First-principles data

Formula & Symmetry & System & observed & Functional & Remark & Result \\
\hline
Hf3Si3N8 & R3 & - & - & SevenNet-l3i5 (machine-learned potential) & - & bulk modulus 157 GPa \\
ordered Hf₀.₅Zr₀.₅O₂ & P-4m2 & +1% uniaxial strain parallel to [110] & - & DFT-PBEsol & - & energy relative to the unstrained cell 1.401 meV/atom; uniaxial stress, positive in tension 4.413 GPa \\
anti-litharge CuI & - & -1% uniaxial strain parallel to [110] & unstrained CuI (sphalerite, F-43m): band gap = 2.95 eV (298 K, direct) & PBE0 & - & calculated smallest direct gap 3.459 eV \\
ordered TiCl₁.₅I₁.₅ & Amm2 & -0.5% uniaxial strain parallel to [100] & - & optB88-vdW & doubtful & density of states within about 0.2 eV of the Fermi level 0.549 states/eV per atom \\
BAl2As2Sb & P3m1 & - & - & DFT-PBEsol & - & calculated band gap 0.00 eV \\
MgZn2O3 & P3m1 & - & - & DFT-PBE & - & volume 12.3 Å³ per atom \\
MgB₂H₈ & P4₂nm & under biaxial strain of -0.5% in the (100) plane & - & HSE06@PBE & - & calculated smallest direct gap 6.600 eV \\
Ti3VO8 & Cmmm & started as Cmmm (form 1) & - & DFT-r2SCAN & - & magnetic moment 0.08 μB per atom \\
Lu2Si2O7 & Fd-3m & - & Lu2Si2O7 (C2/m): optical gap = 7.15 eV (10 K, exciton peak in synchrotron VUV luminescence excitation) & DFT-HSE06 & - & calculated smallest direct gap 7.236 eV \\
Os₂CdZn₄Ga intermetallic & R-3m & at a pressure of 4 GPa & - & PET-OMAD-S (machine-learned potential) & - & volume 13.9 Å³ per atom \\
ordered Sn₀.₁₂₅Ge₀.₁₂₅Si₀.₇₅ & P-42m & - & - & DFT-PBE & - & volume 22.5 Å³ per atom \\
NdLaI₄ (neodymium lanthanum iodide) & - & isolated sheet & - & HSEsol & - & magnetic moment 0.74 μB per atom \\
ZrNbRu2Si2 & Pm & at 4 GPa & - & PET-OMAD-S (machine-learned potential) & - & volume 14.7 Å³ per atom \\
AgCu₂Sn intermetallic & Amm2 & under biaxial strain of +1% in the (100) plane & - & DFT-PBEsol & - & calculated band gap 0.00 eV \\
Mg₃SSe₂ & P3m1 & - & - & DFT-PBE & - & lowest optical phonon at the zone centre (negative if imaginary) 49.57 cm⁻¹; mean electronic relative permittivity 4.450 \\
KTaO2S & P4/mmm & at 15 GPa & - & DFT-PBE & - & change in volume -8.744 % \\